Simulation summary

When Cu1 Dy1 Ge1 [P6_3mc, hexagonal] is calculated with r²SCAN0, the ΔHf is -0.8 eV per atom. We ran r²SCAN on HfPtSn [F-43m] and found that its lattice parameter along the a axis is 6.338 angstrom. Experiment gives HfPtSn (F-43m) a = 6.31 Å (diffraction). When orthorhombic copper germanate [Pmma, orthorhombic] is calculated with r²SCAN, the spin moment of copper is 0.69 μB. We ran GGA-PBE on plattnerite (lead(IV) oxide) and found that its lattice parameter along the a axis is 5.082 angstrom and its unit-cell parameter c is 3.440 angstrom. Experimentally, it has a = 4.956, c = 3.387 Å (β, rutile type). When o-silicon phosphide is calculated with OFR2, the ΔHf is -0.2 eV per atom. As measured, it has a formation enthalpy of -15 kcal/mol. We ran HSEsol on zinc-blende gallium antimonide [F-43m, cubic] and found that its ΔHf is -0.2 eV per atom. As measured, it has a formation enthalpy of -0.2169 eV/atom (298 K). We ran optB86b-vdW on Lu [P63/mmc] and found that its longitudinal elastic wave velocity is 3.04 km s⁻¹, its shear sound velocity is 1.82 km s⁻¹ and its T_Debye is 198 K. In experiments on it, the longitudinal speed of sound is 2.765 km/s (293 K), the transverse speed of sound is 1.574 km/s (293 K) and the Debye temperature is 183.2 K (calorimetric, value at 0 K). We ran SCAN on Cl7 Nb3 Se5 [P2_1/m, monoclinic] and found that its lattice parameter along the a axis is 7.905 angstrom, its length of lattice vector b is 12.694 angstrom, its unit-cell parameter c is 8.291 angstrom and its interaxial angle β is 108.09 degrees. We ran HSE06+D3 on chalcopyrite silver aluminium sulfide and found that its ΔHf is -0.9 eV per atom. When iridarsenite (IrAs2) [P21/c] is calculated with r²SCAN, the ΔHf is -0.6 eV per atom. We ran r²SCAN on stannite Cu2CdSnSe4 [I-42m] and found that its ΔHf is -0.5 eV per atom. When B1 table salt is calculated with BLYP, the bulk modulus B0 is 22 GPa. As measured, it has a bulk modulus of 24.9 GPa (halite, 298 K, adiabatic).